First-principles data

Crystal & Space group & System & Functional & Result & expt. \\
\hline
Nb4CN2 & I4/mmm & - & PET-MAD-S 1.6 (machine-learned potential) & C$_{44}$ 83.26 GPa; Voigt-Reuss-Hill Poisson ratio ν$_{VRH}$ 0.311; speed of sound (longitudinal, polycrystalline) 6.806 km s⁻¹; transverse acoustic velocity v$_{T}$ in polycrystalline form 3.562 km s⁻¹; Debye temperature from elastic wave velocities 514.3 K & - \\
TaMo$_{2}$ & #139 & - & MACE-MPA-0 (machine-learned potential) & C$_{44}$ 87.83 GPa; Voigt-Reuss-Hill Poisson ratio ν$_{VRH}$ 0.339; speed of sound (longitudinal, polycrystalline) 6.079 km s⁻¹; transverse acoustic velocity v$_{T}$ in polycrystalline form 2.999 km s⁻¹; Debye temperature from elastic wave velocities 394.8 K & - \\
Li & Im-3m & at 3 GPa & DFT (PBEsol) & C$_{44}$ 12.43 GPa; Voigt-Reuss-Hill Poisson ratio ν$_{VRH}$ 0.411 & Li (bcc, Im-3m) at ambient pressure: C44 = 10.8 GPa (single crystal, 78 K, adiabatic), Poisson's ratio = 0.36 (polycrystal, derived from measured elastic moduli) \\
YNi$_{2}$Si$_{2}$ & #139 & - & PET-OMAD-S (machine-learned potential) & C$_{44}$ 83.60 GPa; Voigt-Reuss-Hill Poisson ratio ν$_{VRH}$ 0.288; speed of sound (longitudinal, polycrystalline) 6.177 km s⁻¹; transverse acoustic velocity v$_{T}$ in polycrystalline form 3.371 km s⁻¹; Debye temperature from elastic wave velocities 458.3 K & - \\
Li$_{2}$PdGa & #216 & - & DFT (PBEsol) & C$_{44}$ 57.36 GPa; Voigt-Reuss-Hill Poisson ratio ν$_{VRH}$ 0.319 & - \\
B2 WMo & Pm-3m & - & DFT (PBEsol) & C$_{44}$ 128.8 GPa; Voigt-Reuss-Hill Poisson ratio ν$_{VRH}$ 0.297; speed of sound (longitudinal, polycrystalline) 5.748 km s⁻¹; transverse acoustic velocity v$_{T}$ in polycrystalline form 3.090 km s⁻¹; Debye temperature from elastic wave velocities 411.7 K & - \\
WRuRhAl & #99 & - & PET-OMat-S (machine-learned potential) & C$_{44}$ 147.1 GPa; Voigt-Reuss-Hill Poisson ratio ν$_{VRH}$ 0.283; speed of sound (longitudinal, polycrystalline) 5.744 km s⁻¹; transverse acoustic velocity v$_{T}$ in polycrystalline form 3.160 km s⁻¹; Debye temperature from elastic wave velocities 432.4 K & - \\
HfPtSi & #216 & - & DFT (PBEsol) & C$_{44}$ 85.66 GPa; Voigt-Reuss-Hill Poisson ratio ν$_{VRH}$ 0.321; speed of sound (longitudinal, polycrystalline) 4.710 km s⁻¹; transverse acoustic velocity v$_{T}$ in polycrystalline form 2.416 km s⁻¹; Debye temperature from elastic wave velocities 305.4 K & - \\
HfZr$_{2}$N$_{3}$ & #139 & - & MACE-MPA-0 (machine-learned potential) & C$_{44}$ 104.0 GPa; Voigt-Reuss-Hill Poisson ratio ν$_{VRH}$ 0.288; speed of sound (longitudinal, polycrystalline) 6.807 km s⁻¹; transverse acoustic velocity v$_{T}$ in polycrystalline form 3.714 km s⁻¹; Debye temperature from elastic wave velocities 537.9 K & - \\
VWCP & #160 & - & PET-MAD-S 1.6 (machine-learned potential) & C$_{44}$ 116.1 GPa; Voigt-Reuss-Hill Poisson ratio ν$_{VRH}$ 0.312; speed of sound (longitudinal, polycrystalline) 6.326 km s⁻¹; transverse acoustic velocity v$_{T}$ in polycrystalline form 3.308 km s⁻¹; Debye temperature from elastic wave velocities 481.2 K & - \\
fcc gold & - & - & vdW-DF2 & C$_{44}$ 25.59 GPa; Voigt-Reuss-Hill Poisson ratio ν$_{VRH}$ 0.445; speed of sound (longitudinal, polycrystalline) 2.827 km s⁻¹; transverse acoustic velocity v$_{T}$ in polycrystalline form 0.890 km s⁻¹; Debye temperature from elastic wave velocities 111.4 K & C44 = 42.4 GPa (cubic, 298 K), Poisson's ratio = 0.42 (fcc), longitudinal speed of sound = 3.24 km/s (approximate), transverse speed of sound = 1.2 km/s (polycrystal, 295 K), Debye temperature = 162 K (fcc) \\
Hf3ZrN4 & P-6m2 & - & PET-OMAD-S (machine-learned potential) & C$_{44}$ 139.4 GPa; Voigt-Reuss-Hill Poisson ratio ν$_{VRH}$ 0.242; speed of sound (longitudinal, polycrystalline) 5.974 km s⁻¹; transverse acoustic velocity v$_{T}$ in polycrystalline form 3.487 km s⁻¹; Debye temperature from elastic wave velocities 511.0 K & - \\
Al & Fm-3m & at 6 GPa & DFT (PBEsol) & C$_{44}$ 53.32 GPa; Voigt-Reuss-Hill Poisson ratio ν$_{VRH}$ 0.312; speed of sound (longitudinal, polycrystalline) 7.630 km s⁻¹; transverse acoustic velocity v$_{T}$ in polycrystalline form 3.988 km s⁻¹; Debye temperature from elastic wave velocities 536.3 K & Al (Fm-3m) at ambient pressure: Poisson's ratio = 0.34 (pure, soft), longitudinal speed of sound = 6.32 km/s (at 5 MHz), transverse speed of sound = 3.111 km/s (298 K, quasi-isotropic); Al (fcc, Fm-3m) at ambient pressure: C44 = 28.3 GPa (single crystal), Debye temperature = 394 K \\
CaLi & #221 & - & r2SCAN meta-GGA & C$_{44}$ 11.22 GPa; direction-averaged ω$_{p}$ 5.695 eV; product of resistivity and electron mean free path, averaged over directions 11.06 10⁻¹⁶ Ω m²; Voigt-Reuss-Hill Poisson ratio ν$_{VRH}$ 0.281; speed of sound (longitudinal, polycrystalline) 4.798 km s⁻¹; transverse acoustic velocity v$_{T}$ in polycrystalline form 2.647 km s⁻¹ & - \\
BeHgS$_{2}$ & #156 & - & PET-MAD-S 1.6 (machine-learned potential) & C$_{44}$ 27.07 GPa; Voigt-Reuss-Hill Poisson ratio ν$_{VRH}$ 0.312; speed of sound (longitudinal, polycrystalline) 4.303 km s⁻¹; transverse acoustic velocity v$_{T}$ in polycrystalline form 2.251 km s⁻¹; Debye temperature from elastic wave velocities 278.0 K & - \\
ordered HgS$_{0.5}$Se$_{0.5}$ & #156 & - & DFT-LDA & C$_{44}$ 12.46 GPa; Voigt-Reuss-Hill Poisson ratio ν$_{VRH}$ 0.388; speed of sound (longitudinal, polycrystalline) 3.170 km s⁻¹; transverse acoustic velocity v$_{T}$ in polycrystalline form 1.358 km s⁻¹; Debye temperature from elastic wave velocities 153.7 K & - \\
ordered InAs$_{0.75}$Sb$_{0.25}$ & #121 & - & PET-OMAD-S (machine-learned potential) & C$_{44}$ 33.16 GPa; Voigt-Reuss-Hill Poisson ratio ν$_{VRH}$ 0.293; Vickers hardness predicted by an empirical model 3.691 GPa; speed of sound (longitudinal, polycrystalline) 3.852 km s⁻¹; transverse acoustic velocity v$_{T}$ in polycrystalline form 2.085 km s⁻¹; Debye temperature from elastic wave velocities 223.6 K & - \\
HfTaCu2 & P-6m2 & - & PET-OMAD-S (machine-learned potential) & C$_{44}$ 38.23 GPa; Voigt-Reuss-Hill Poisson ratio ν$_{VRH}$ 0.427; speed of sound (longitudinal, polycrystalline) 3.590 km s⁻¹; transverse acoustic velocity v$_{T}$ in polycrystalline form 1.283 km s⁻¹; Debye temperature from elastic wave velocities 172.9 K & - \\
LiPd2Sn & Fm-3m & - & DFT (PBEsol) & C$_{44}$ 63.36 GPa; Voigt-Reuss-Hill Poisson ratio ν$_{VRH}$ 0.409 & - \\
wurtzite boron phosphide & #186 & - & PET-OMAD-S (machine-learned potential) & C$_{44}$ 117.6 GPa; Voigt-Reuss-Hill Poisson ratio ν$_{VRH}$ 0.170; Vickers hardness predicted by an empirical model 20.77 GPa; speed of sound (longitudinal, polycrystalline) 10.73 km s⁻¹; transverse acoustic velocity v$_{T}$ in polycrystalline form 6.769 km s⁻¹; Debye temperature from elastic wave velocities 981.0 K & BP (F-43m): Poisson's ratio = 0.19, Knoop hardness = 3200 kgf/mm² (100 g load), Debye temperature = 985 K \\
half-Heusler NbFeBi & - & - & DFT-LDA & C$_{44}$ 44.15 GPa; Voigt-Reuss-Hill Poisson ratio ν$_{VRH}$ 0.336; speed of sound (longitudinal, polycrystalline) 4.798 km s⁻¹; transverse acoustic velocity v$_{T}$ in polycrystalline form 2.384 km s⁻¹; Debye temperature from elastic wave velocities 305.6 K & - \\
MoZrTiN$_{3}$ & #107 & - & PET-OMAD-S (machine-learned potential) & C$_{44}$ 38.65 GPa; Voigt-Reuss-Hill Poisson ratio ν$_{VRH}$ 0.336; speed of sound (longitudinal, polycrystalline) 7.059 km s⁻¹; transverse acoustic velocity v$_{T}$ in polycrystalline form 3.510 km s⁻¹; Debye temperature from elastic wave velocities 537.2 K & - \\
KScO$_{2}$ & #166 & - & PET-OMAD-S (machine-learned potential) & C$_{44}$ 45.53 GPa; Voigt-Reuss-Hill Poisson ratio ν$_{VRH}$ 0.241; speed of sound (longitudinal, polycrystalline) 7.223 km s⁻¹; transverse acoustic velocity v$_{T}$ in polycrystalline form 4.221 km s⁻¹; Debye temperature from elastic wave velocities 586.3 K & - \\
ordered GaP$_{0.5}$As$_{0.5}$ & #166 & - & GFN1-xTB (tight binding) & C$_{44}$ 36.02 GPa; Voigt-Reuss-Hill Poisson ratio ν$_{VRH}$ 0.319; speed of sound (longitudinal, polycrystalline) 4.630 km s⁻¹; transverse acoustic velocity v$_{T}$ in polycrystalline form 2.388 km s⁻¹; Debye temperature from elastic wave velocities 298.3 K & - \\